1. Sc2Ru2Al (#71), (001) plane strained biaxially by +1.6%: PET-OMat-S (machine-learned potential) V/N 18.1 A^3/atom
2. Cd2Mg3ZnTe6 (#1): LDA (remark: doubtful: it includes the strain energy of another functional's geometry) mixing energy relative to CdZn2Te3 and CdMg2Te3 in the Imm2 structure 5.598 meV per atom
3. NaPt2Te3 (#166): PBEsol (remark: without LO-TO splitting) highest Γ-point phonon frequency 189 1/cm
4. fluorite-type PtGa2, uniaxial strain ε = +2% along [001]: PBEsol ρ(300 K) 11.3 μΩ·cm [experiment: unstrained PtGa2 (Fm-3m): resistivity = 19.05 μΩ cm (single crystal, 293 K, four-probe)]
5. Mg3HgTe4 (#6), at the lattice parameters of Cd3HgTe4: PBEsol calculated minimum vertical band gap 1.047 eV
6. Cd4HgSeTe4 (#160): HSE12s calculated electronic band gap 0.84 eV
7. MoGeC2 (#156): r2SCAN+SOC V/N 12.3 A^3/atom
8. MoNb2N3 (#8): r2SCAN V/N 10.6 A^3/atom
9. TiMoN (#123): PBEsol DOS within ~0.2 eV of E_F 0.826 states/eV per atom, average Fermi velocity 3.919 10⁵ m/s, Voigt–Reuss–Hill shear modulus 103.3 GPa, Hill Young's modulus E_H 275.6 GPa, c11 360.5 GPa, c12 278.5 GPa
10. zinc-blende BAs, +1.8% shear, axes [110] and [001]: GLLB-SC calculated minimum vertical band gap 3.606 eV [experiment: unstrained BAs (zinc blende, F-43m): smallest direct gap = 4.12 eV (300 K, spectroscopic ellipsometry)]
11. Zr2SSeTe2 (#156), uniaxial strain ε = +1.6% along [11-20]: HSE12s+SOC calculated electronic band gap 0.00 eV
12. ZrZnInAl (#47): PBEsol ρ(300 K) 7.5 μΩ·cm
13. MgHg3SSe2Te (#8), (100) plane strained biaxially by -2.4%: HSE06 calculated minimum vertical band gap 0.871 eV, strain-induced change in total energy 9.318 meV per atom, mean in-plane normal stress in the tension-positive convention -2.100 GPa
14. SrMgCo2Si2 (#164): r2SCAN+SOC calculated electronic band gap 0.00 eV
15. hexagonal CdSe, (0001) plane strained biaxially by -1%: optB86b-vdW V/N 28.7 A^3/atom [experiment: unstrained CdSe (P63mc): volume = 28.05 Å³/atom (diffraction)]
16. ScCu2Si2 (#139): vdW-DF2 ΔH_f -0.28 eV per atom
17. BaCaP2As2 (#2): rev-vdW-DF2 V/N 25.3 A^3/atom
18. Co2NiGe2 (#160): HSE06 V/N 11.7 A^3/atom
19. Rb2PdH6 (#225): LDA ΔH_f -0.38 eV per atom
20. MoTiSe2Te2 (#10), at the lattice parameters of HfTiSe2Te2: rVV10 lowest zone-center optical phonon frequency (negative if imaginary) 61.78 1/cm
21. GeSi5 (P3m1), at 0.5 GPa: GLLB-SC calculated minimum vertical band gap 2.000 eV
22. MoRu2IrAl2 (#107): optPBE-vdW V/N 14.1 A^3/atom
23. VSbO5 (#129): rVV10 (remark: doubtful: it relaxed to a cell whose proportions differ from the given one's by over 8%; without LO-TO splitting) highest Γ-point phonon frequency 929 1/cm
24. Mg2CdZnS4 (#8): MACE-MPA-0 (machine-learned potential) ΔH_f -1.07 eV per atom